## monoclinic PbSi3 (C2/m)
r2SCAN results
volume per atom: 24 Å³/atom

## monoclinic PoSe2 (C2/m)
PET-MAD-S 1.6+D3(BJ) (machine-learned potential) results
volume per atom: 29 Å³/atom

## h-ScN (P6_3/mmc)
PET-OMAD-S (machine-learned potential) results
volume per atom: 13 Å³/atom
lab value: ScN (Fm-3m): volume 11.46 Å³/atom (diffraction)

## orthorhombic Rb2PdF3I (Amm2)
PET-MAD-S 1.6+D3(BJ) (machine-learned potential) results
volume per atom: 23 Å³/atom

## orthorhombic Nb2PtAl3 (Cmmm), (001)-plane biaxial strain: +2%
PBEsol results
volume per atom: 16 Å³/atom

## cubic Zr2CrAu (Fm-3m)
PBEsol results
volume per atom: 18 Å³/atom

## C54 TiSi2 (Fddd), (100)-plane biaxial strain: -0.8%
r2SCAN results
volume per atom: 14 Å³/atom
lab value: unstrained TiSi2 (Fddd): volume 14.14 Å³/atom (diffraction)

## NbRuP (F-43m)
optB88-vdW results
volume per atom: 17 Å³/atom

## tetragonal BiSeO (I4/mmm), external pressure of 6 GPa
r2SCAN results
volume per atom: 19 Å³/atom

## orthorhombic MoCu (Pmmn)
PBEsol results
volume per atom: 14 Å³/atom

## monoclinic HfZrTi2N2 (Pm)
r2SCAN+SOC results
volume per atom: 14 Å³/atom

## monoclinic MgVO2 (C2/m), ε_[100] = -1%, uniaxial
MACE-MPA-0+D3(BJ) (machine-learned potential) results
volume per atom: 10 Å³/atom

## Li2RaGeSe4 (I-42m), -1.6% biaxial strain in the (001) plane
r2SCAN results
volume per atom: 27 Å³/atom

## hexagonal NbRuGe (P-6m2)
HSE12s results
volume per atom: 15 Å³/atom

## cubic Ta2WCo (Fm-3m)
AM05 results
volume per atom: 15 Å³/atom

## rhombohedral Sn2Si3C4Ge (R3m), external pressure of 4.5 GPa
HSE06 results
volume per atom: 14 Å³/atom